First-principles data

crystal & space group & functional & volume [Å³/atom] & observed \\
\hline
Na₃AsSO₃·7H₂O & P2₁, monoclinic & r²SCAN & 10 & volume 10.14 Å³/atom (diffraction) \\
Hf-Mn-Zn compound Hf₂MnZn & P4/mmm, tetragonal & r²SCAN & 18 & - \\
Tl₅ICl₈ & I4̄, tetragonal & r²SCAN+rVV10 & 30 & - \\
lanthanum palladium platinum germanide (LaPd₂PtGe) & I4mm, tetragonal & r²SCAN & 19 & - \\
Sc2ZrPd4Si4 & Immm & r²SCAN & 16 & - \\
lithium copper iron oxide (Li₃CuFe₂O₆) & C2/m, monoclinic & r²SCAN+U & 9 & - \\
Zr5Pd3 & Pmmm & r²SCAN & 20 & - \\
lanthanum copper oxysulfide & P4/nmm, tetragonal & r²SCAN & 17 & volume 17.00 Å³/atom (diffraction) \\